Calculated properties

When CrFeAl₂Ge₂ (P4̄m2) (+1% equibiaxial strain in (100)) is calculated with TPSS, the net moment is 0.49 μB/atom.
We ran PBE on SiO2 (Pna21) and found that its volume is 15.5 Å³/atom. Experiment gives SiO2 (P3121) a volume of 12.56 Å³/atom (diffraction).
We ran r²SCAN+D3(BJ)-ATM on K₂TaBiO₆ (Fm3̄m) (remark: doubtful) and found that its mean electronic relative permittivity is 5.080 and its long-wavelength refractive index (mean over directions) is 2.254.
When lanthanum orthotantalate (Cmc2₁) (at 6 GPa) is calculated with PBEsol, the mean electron mass is 0.94 m_e.
When CoCu4O5 (P3m1) is calculated with PET-OMat-S (machine-learned potential), the lowest optical phonon at the zone centre (negative if imaginary) is 18.84 cm⁻¹.
When wurtzite gallium(III) phosphide is calculated with GW (G₀W₀@PBE), the theoretical band gap is 2.13 eV. When GaP (P63mc) is measured, the band gap is 2.19 eV (nanostructure, film, 10 K, photoluminescence excitation).
We ran PBEsol on Pd₄GeTi (P6̄m2) and found that its volume is 14.8 Å³/atom.
When TiVO₄ (Cmmm) (at the lattice parameters of CrVO₄) is calculated with PBEsol, the density of states within about 0.2 eV of the Fermi level is 0.447 states/eV per atom, the spin polarisation near the Fermi level is 94.09 % and the largest spin moment on one atom is 0.886 μB.